Calculated properties

When Sc8Hf6N9 (space group R-3m) is calculated with r²SCAN, the volume is 13.8 Å3/atom.
When AgMn12Se12At (space group R3) is calculated with HSE06, the maximum local moment m_max is 4.40 μ_B and the magnetization is 0.00 T.
We ran r²SCAN on TiTcSb (space group F-43m) and found that its shear elastic modulus is 26 GPa and its Young's modulus is 74 GPa.
When Sr2ScAsO6 (space group Fm-3m) is calculated with HSE06, the computed bandgap is 5.22 eV.
When TiCuGe (space group P-62m) is calculated with r²SCAN, the calculated density is 7.03 g/cm^3, the energy above the convex hull of competing phases is 25 meV atom⁻¹, the atomisation energy per atom is 4.61 eV atom⁻¹ and the Fermi-level density of states is 0.06 per eV per atom.
We ran r²SCAN on RuZn3 (space group I4/mmm) and found that its maximum local moment m_max is 0.72 μ_B, its magnetization is 0.00 T, its Fermi-level spin polarization magnitude is 0.00 % and its energy change from FM to the most stable non-FM ordering is -10 meV per magnetic atom.
When CoZr7Br6 (space group R-3) is calculated with r²SCAN, the computed bandgap is 0.18 eV.
Measurements on SnO2 (P42/mnm) find a shear modulus of 101.8 GPa (single crystal, average of measured elastic constants) and a Young's modulus of 263 GPa (298 K). We ran r2SCAN+rVV10 on cassiterite (SnO2) and found that its shear elastic modulus is 98 GPa and its Young's modulus is 256 GPa.
We ran G₀W₀@r2SCAN on TiO(SO4) (space group Pnma) and found that its smallest direct energy gap from single-shot GW with r²SCAN orbitals and eigenvalues is 5.87 eV and its r2SCAN-based G0W0 direct–fundamental gap difference is 0.04 eV.
We ran r²SCAN on AgAl3As2S2 (space group Pmc21) and found that its calculated density is 3.78 g/cm^3, its energy above the convex hull of competing phases is 32 meV atom⁻¹ and its atomisation energy per atom is 3.91 eV atom⁻¹.
We ran r²SCAN on the (112) surface of ZrNiSn (space group Pnma) and found that its surface energy per unit area is 1.47 J m-2.
When Sr5BiCuTi5O18 (space group P3) is calculated with r²SCAN, the calculated density is 5.72 g/cm^3, the energy above the convex hull of competing phases is 29 meV atom⁻¹ and the atomisation energy per atom is 6.00 eV atom⁻¹.